DFT results

Mg3ScGaO6 (R3m) by MACE-MPA-0 (machine-learned potential) (remark: without LO-TO splitting) -> highest zone-center phonon 617 cm⁻¹
hexagonal WSi2 (P6422) by DFT-PBEsol (remark: without LO-TO splitting) -> highest zone-center phonon 419 cm⁻¹; vs experimental value: WSi2 (I4/mmm): highest zone-centre phonon = 450 cm⁻¹ (film, Raman scattering)
Cd3IrAu2 (P4/mmm) by MACE-MPA-0 (machine-learned potential) (remark: doubtful: it relaxed to a cell whose proportions differ from the given one's by over 8%; without LO-TO splitting) -> highest zone-center phonon 149 cm⁻¹
Au3Cu (I4/mmm) by PET-MAD-S 1.6 (machine-learned potential) (remark: without LO-TO splitting) -> highest zone-center phonon 151 cm⁻¹